Computed values

NdCu3Fe4O12 (Im-3) / Meep, on r2SCAN+U with the gap of HSE06 / wire-grid extinction ratio (ER) at λ = 193 nm 4.5 dB / transmittance of the wire-grid polariser at a wavelength of 193 nm 18 %
molybdenum(III) bromide (MoBr3) (P6_3/mcm, no. 193) / r2SCAN+U+rVV10 / four-phonon contribution to the total scattering rate of heat-carrying phonons at 300 K (BTE, r2SCAN+U) 25.9 % / MFP above which phonons contribute half of κ_L at 300 K from the Boltzmann transport equation with r²SCAN+U 16.2 nm
MgAg2SiTe4 (I-42m, no. 121) / at 0 K, r2SCAN+rVV10 / largest clamped electro-optic coefficient 5.77 pm/V / clamped Pockels figure of merit n³r maximised over direction 129.7 pm/V / maximum clamped n³r/ε (ε along the applied field) 13.19 pm/V
Ir4Mg7La3(20-1) surface (C2/m, no. 12) / r²SCAN / electron work function 3.31 eV
Bi2Pb2Ba(112) surface (I4/mmm, no. 139) / r2SCAN+rVV10 / specific surface energy 0.38 J/m^2
In3Se2 (R-3m) / G₀W₀@r2SCAN / Fermi-level band narrowing in r2SCAN-based single-shot GW -3 % / occupied quasiparticle bandwidth from one-shot GW on r2SCAN 4.93 eV / G0W0 quasiparticle weight at the Fermi level (r2SCAN starting point) 0.696
Zr3InN2 (P6_3/mmc, no. 194) / GGA-PBEsol / intrinsic (phonon-limited) resistivity along the easy transport direction at 300 K 94.20 μΩ-cm / resistivity anisotropy ρ_max/ρ_min 1.05 / Ziman resistivity ρ_e-ph at T = 77 K 9.80 μΩ-cm / temperature coefficient of the phonon-limited resistivity at 300 K 0.421 % per K / electron momentum relaxation time at 300 K (Drude model) 7.7 fs / PBEsol plasma energy 2.57 eV
FeY2SbO7 (Imma, no. 74) / PBEsol+DMFT at 600 K with no U on the anions, paramagnetic, at long wavelengths / zero-frequency electronic refractive index n(0) within DMFT 2.106
Mo2Te3Se (P3m1) / r2SCAN+rVV10 / average volume per atom 24.3 Å³/atom
A15 Mo3Sn (Pm-3n) / r²SCAN / net spin moment 0.00 μB/atom
Bi7Ag3S12 (C2/m, no. 12) / r2SCAN+rVV10, without spin-orbit coupling, over all directions / CBM effective mass 0.35 m_0
rubidium polyphosphate (RbPO3) (P2_1/c, no. 14) / HSE06 with spin-orbit coupling where it matters, averaged at 300 K, over all directions / average hole effective mass (HSE06) 12.34 m_0
ordered In0.125Al0.875Sb (F-43m, no. 216) / r2SCAN+rVV10 / LTC in the direction of easiest heat flow at 300 K from the phonon Boltzmann equation at the r2SCAN level 27.04 W/m·K / increase in lattice thermal conductivity on isotopic purification at 300 K (dispersion-corrected r2SCAN) 1.9 %
Ca2BiScO6 (P21/c) / Boltzmann equation in r2SCAN / wave-like tunneling fraction of the lattice thermal conductivity at 300 K from the Boltzmann transport equation with r2SCAN 12.48 % / ratio of maximum to minimum directional lattice thermal conductivity at 300 K from the Boltzmann transport equation with the r2SCAN functional 1.18 / smallest principal value of the lattice thermal conductivity tensor at 300 K from the Boltzmann transport equation with r²SCAN 3.89 W/m·K / mean phonon Γ/ω at 300 K (r2SCAN BTE) 2.58 % / Tr(κ_L)/3 at 300 K from DFT (r2SCAN) and the Boltzmann transport equation 4.13 W/m·K
powellite (calcium molybdenum oxide) / HSE / calculated band-gap energy 4.88 eV; vs measured: band gap 3.87 eV (powder, optical band gap)
BiCu3Se4 (I-42m) / r2SCAN+rVV10 / modulus of rigidity (G) 17 GPa / Young's modulus E 46 GPa
In3ScS6 (R3, no. 146) / the Bethe-Salpeter equation for an X-ray absorption spectrum (on r2SCAN's bands) (remark: at one of S's 2 sites) / S K-edge XANES first-peak cross section (BSE) 0.19 Mb
Ga2ZnGeN4 (I-42m, no. 121) / r²SCAN / bulk modulus K 193 GPa
HgLu2O4 (C2/m, no. 12) / HSE / phonon thermal conductivity in the direction of highest conductivity at 300 K from HSE06 Boltzmann transport calculations 3.95 W/m·K
Sc5Ge3 (P63/mcm) / r²SCAN / formation energy from the elements -0.92 eV atom⁻¹
Pt2Se3 (C2/m, no. 12) / HSE / calculated band-gap energy 0.00 eV
MoMg3O6 (R3, no. 146) / r²SCAN / aa component of the lattice thermal conductivity tensor at 600 K (BTE with r2SCAN force constants) 3.57 W/m·K / κ_lat,b (600 K, BTE, r2SCAN) 3.57 W/m·K / c-axis phonon thermal conductivity κ_ph at T = 600 K (Boltzmann transport equation, r²SCAN meta-GGA) 3.15 W/m·K / Λ_50 at 600 K (phonon BTE, r2SCAN) 14.8 nm / direction-averaged phonon thermal conductivity of the isotopically pure crystal at 600 K from the Boltzmann transport equation with r2SCAN 3.45 W/m·K / fractional four-phonon contribution to the inverse lifetime of heat-carrying phonons at 600 K from Boltzmann transport theory at the r2SCAN level 9.6 %
Ga2Zr4S (Pbam, no. 55) / r²SCAN / theoretical density 6.13 g/cc / energy relative to competing phases 233 meV per atom / cohesive energy 5.23 eV atom⁻¹ / density of states at the Fermi level 0.72 per eV per atom
Cu2SeCl (I-42d) / HSE / maximum magnetic moment on an individual atom 0.27 μ_B / μ_0M_s 0.14 T
AlV2B6 (P6/mmm, no. 191) / r²SCAN / light transmittance τ_v of a layer of thickness 10 nm under daylight illumination 19 % / reflectance (633 nm) 52 % / absolute reflectance anisotropy between polarizations at 633 nm 16 points / mean imaginary relative permittivity ε″ due to interband transitions in the 800–2500 nm range 38.4 / volume-normalized absorption cross-section of a small spherical particle in water, averaged over λ = 700–1350 nm 5.7 μm² per μm³ / volume-normalized absorption cross-section of a small spherical particle in water, averaged over λ = 400–700 nm 15.5 μm² per μm³
Zn3Sr2Si (Fmmm, no. 69) / r2SCAN+rVV10 / net spin moment 0.00 μB/atom
ZnBe2Se3 (Cc) / Boltzmann equation in r2SCAN / ratio of maximum to minimum directional lattice thermal conductivity at 300 K from the Boltzmann transport equation with the r2SCAN functional 1.16 / smallest principal value of the lattice thermal conductivity tensor at 300 K from the Boltzmann transport equation with r²SCAN 17.50 W/m·K / mean relative phonon linewidth at 300 K (r2SCAN) 0.6 % / Tr(κ_L)/3 at 300 K from DFT (r2SCAN) and the Boltzmann transport equation 19.24 W/m·K
La2SbS5 (Pbam), (100) surface / r²SCAN / specific surface energy 0.44 J/m^2
hexagonal SnFe3 / r²SCAN / net spin moment 2.00 μB/atom; vs measured: saturation moment per atom 1.7 μB (single crystal, 2 K, SQUID magnetometry)
Cu3MgFe2O8 (C2/m) / r2SCAN+U / formation energy from the elements -1.35 eV atom⁻¹
HfNiCl6 (P-31c, no. 163) / r2SCAN+rVV10 / formation energy from the elements -1.78 eV atom⁻¹
Ba5Sb2O2 (Cc) / DD-r2SCANH with spin-orbit coupling / DD-r²SCANH direct–fundamental gap difference E_g,dir − E_g 0.04 eV